Ga3Te2Se (C2/m) / HSE06@PBE / calculated energy gap: 1.3 eV [measured: Ga3Te2Se (alloy, C2/m): band gap = 1.78 eV (nanostructure, room-temperature photoluminescence)]
(110)-oriented zincblende InP surface, 8.3 Å film / HSE06@PBE / calculated energy gap: 2.0 eV [measured: bulk InP (F-43m): band gap = 1.42 eV]
BaSiN2 (Cmce), (001) surface, 11.3 Å film / HSE06@PBE / calculated energy gap: 3.1 eV [measured: bulk BaSiN2 (Cmce): band gap = 4.1 eV (powder, diffuse reflectance)]
(100)-oriented RuCoSi2 surface (P2_1), 13.7 Å film / GGA-PBE / calculated energy gap: 0.0 eV
Sn2NBr, freestanding sheet / HSEsol / calculated energy gap: 1.1 eV
(11-20)-oriented Ru2N surface (R-3m), 5.4 Å film / GGA-PBEsol / calculated energy gap: 0.0 eV
(010)-oriented GeSiN2O surface (Cc), 5.6 Å film / GGA-PBE / calculated energy gap: 2.1 eV
(110)-oriented zircon-type YVO4 surface, 5.0 Å film / GGA-PBEsol / calculated energy gap: 3.1 eV [measured: bulk YVO4 (I41/amd): optical gap = 3.7 eV (powder, 295 K, inflection point of the photoluminescence excitation edge)]
Sn3V2O8 (C2), freestanding sheet, 3 layers / rev-vdW-DF2 / calculated energy gap: 2.0 eV
ZrGe2SiO8 (Pmmm) / B3LYP / calculated energy gap: 3.2 eV
Al2Si2O7, (001)-oriented film, about 9 Å thick (on the ordered crystal's own axes), with Ga for the outermost Al / LDA / calculated energy gap: 4.0 eV
beta-ZrI2, freestanding sheet, 2 layers / r2SCAN+rVV10 / calculated energy gap: 0.4 eV [measured: bulk ZrI2 (β (WTe2 type), Pmn21): band gap = 0.1 eV (approximate, electrical)]
ScAu2In, (110) film, about 7 Å thick, with Pd for the outermost Au / AM05 / calculated energy gap: 0.0 eV
wurtzite HgTe (P6_3mc) / HSE03 / calculated energy gap: 0.0 eV [measured: HgTe (zincblende, F-43m): band gap = 0.0 eV (298 K, zero-gap, direct)]
CaGa (Cmcm) / GGA-PBEsol / calculated energy gap: 0.0 eV
Na2Ag2Sb4Se7S (Cm) / HSE06 / calculated energy gap: 0.4 eV